Q: What does revTPSS give for Tl2CdSe2O6 (R-3m, no. 166)?
A: The V/N is 17.1 Å3/atom.

Task: estimate the HSE06@PBE result for a two-dimensional crystal of Sn2GeMgO4 (+1.6% uniaxial strain along a shortest lattice vector, other dimensions held).
Answer: calculated min. direct gap 3.355 eV

Task: estimate the LAK result for InCu3O2 (Pmma, no. 51).
Answer: average DOS within approximately ±0.4 eV of the Fermi level 0.114 states/eV per atom

Task: estimate the SevenNet-l3i5 (machine-learned potential) result for wurtzite mercury telluride (+1.2% biaxial strain in the (11-20) plane).
Answer: lowest ω_opt(Γ) (< 0 if imaginary) 21.88 cm^-1

Task: estimate the DFT (PBEsol) result for Ta4OSe7 (P3m1, no. 156) (remark: doubtful).
Answer: average DOS within approximately ±0.4 eV of the Fermi level 0.649 states/eV per atom

Q: What does revTPSS give for Zr3BiN (Cmcm, no. 63)?
A: The V/N is 18.7 Å3/atom.

Task: estimate the GW (G₀W₀@PBE) result for LuNbO4 (P-4m2) (remark: doubtful: the step to a band edge, which was taken from another method's bands, may not hold here).
Answer: calculated min. direct gap 1.670 eV

Task: estimate the PET-OMat-S (machine-learned potential) result for NaGaTe2 (I4/mcm, no. 140) (remark: without LO-TO splitting).
Answer: ω_max(Γ) 219 cm^-1

Task: estimate the PET-MAD-S 1.6 (machine-learned potential) result for Ge2SnN4 (P21/m, no. 11).
Answer: modulus of rigidity (Hill average) 58.86 GPa and aggregate Young's modulus Y (VRH) 157.4 GPa

Q: What does DFT (PBEsol) give for TaMoCo6 (P-6m2, no. 187) (-2.25% biaxial strain in the (0001) plane, other dimensions held)?
A: The average DOS within approximately ±0.2 eV of the Fermi level is 0.920 states/eV per atom, the strain energy is 26.14 meV atom⁻¹ and the average in-plane stress (tensile positive) is -17.52 GPa.

Task: estimate the PBEsol+D3(BJ) result for InGaN2 (P3m1) (-1% uniaxial strain along [11-20]).
Answer: calculated min. direct gap 0.304 eV
In experiments on In0.5Ga0.5N (alloy, wurtzite, P63mc), the band gap is 1.75 eV (film, 295 K, optical absorption).

Q: What does MACE-MPA-0 (machine-learned potential) give for NaLuBiI (P4/mmm)?
A: The enthalpy of formation is -0.86 eV per atom.

Q: What does PBE0@PBE give for GaAl2F9 (P4/mmm, no. 123) (-1.5% uniaxial strain along [110])?
A: The calculated min. direct gap is 8.985 eV.

Q: What does DFT-LDA give for rutile SnO2 (P42/mnm)?
A: The V/N is 12.1 Å3/atom.
Measurements on it find a volume of 11.92 Å³/atom (diffraction).

Q: What does DFT (PBEsol) give for SnPbSe2 (P4/mmm, no. 123)?
A: The mass density is 7.355 g/cc, the ⟨dNN⟩ is 3.011 Å, the a-axis lattice constant is 4.259 Å, the c lattice constant is 6.023 Å and the ⟨d⟩ from the Pb site to its 6 NNs is 3.011 Å.

Task: estimate the HSEsol result for MnVO3 (R-3).
Answer: maximum spin magnetic moment on a single atom 4.033 Bohr magnetons